First-principles data

LaInO (#129)
functional: GAM
calculated band gap: 0.00 eV

BaSr2Fe2Si4O14 (#5)
functional: PBEsol+DMFT
calculated band gap: 3.97 eV

YAu3Ga2 (#12)
functional: DFT (r2SCAN)
calculated band gap: 0.00 eV

Ni2GaS3 (#9), (0 1 0)-oriented surface, 10.8 Å thick
functional: r²SCAN+rVV10
calculated band gap: 0.00 eV

PdPtSi4 (#43)
functional: AM05
calculated band gap: 0.00 eV

CrRh3 (#187), (11-20)-oriented surface, 6.6 Å thick
functional: r²SCAN+rVV10
remark: doubtful
calculated band gap: 0.00 eV

Cr2Pd6Ni (#69), (0 0 1)-oriented surface, 11.6 Å thick
functional: DFT-PBEsol
remark: not the ground state
calculated band gap: 0.00 eV

SrMnPdAs2 (I-4m2), (100) surface, 4.2 Å film
functional: HSEsol
calculated band gap: 0.00 eV

CsGaBiH (#156), (11-20)-oriented surface, 6.8 Å thick
functional: HISS
calculated band gap: 1.75 eV

Ti2AgAl3 (#156), (11-20)-oriented surface, 8.7 Å thick
functional: HSE12s
calculated band gap: 0.00 eV

In2Ga2PSb3 (#156), (11-20)-oriented surface, 10.8 Å thick
functional: DFT (r2SCAN)
calculated band gap: 1.08 eV

Ta3WMo2, (100) film, thickness t ≈ 9 Å (ordered-cell indices), Nb substitution at the outermost Mo sites
functional: DFT (r2SCAN)
calculated band gap: 0.00 eV

Sr2SnBiO6 (#225)
functional: DFT (LDA)
calculated band gap: 0.00 eV

WPtCu (#129)
functional: BEEF-vdW
calculated band gap: 0.00 eV

MnAsSe (#14)
functional: DFT-PBEsol
calculated band gap: 0.00 eV

hexagonal TbH3O3, (0001)-oriented surface, 3.5 Å thick
functional: DFT (r2SCAN)
remark: doubtful: the run may have ended in a false, metastable or unconverged electronic or spin state
calculated band gap: 0.00 eV

AgCd2AlS4 (I-42m), (100) surface, 14.3 Å film
functional: DFT (LDA)
calculated band gap: 0.93 eV

Ba3As2Bi (#189)
functional: DFT (r2SCAN)
calculated band gap: 0.33 eV

La5Se4S (#139), (1 1 0)-oriented surface, 12.0 Å thick
functional: hybrid DFT (HSE06)
calculated band gap: 0.00 eV

KCuHfS3 (#63)
functional: hybrid DFT (HSE06)
calculated band gap: 1.69 eV
measured: band gap = 1.7 eV (powder, diffuse reflectance)

HfSe2 (#166), sheet, 2 layers thick
functional: r²SCAN+D3(BJ)
calculated band gap: 0.86 eV
measured: HfSe2 (P-3m1): band gap = 1.13 eV (n-type)

Ti3Al (P63/mmc)
functional: DFT (r2SCAN)
calculated band gap: 0.00 eV
measured: band gap = 0 eV (metallic, no gap)

GeSi2 (#53), (0 0 1)-oriented surface, hydrogen-terminated film, 11.0 Å thick
functional: hybrid DFT (HSE06)
calculated band gap: 1.61 eV

Na2AgAsS4 (#82), (1 0 0)-oriented surface, 3.5 Å thick
functional: hybrid DFT (HSE06)
calculated band gap: 3.24 eV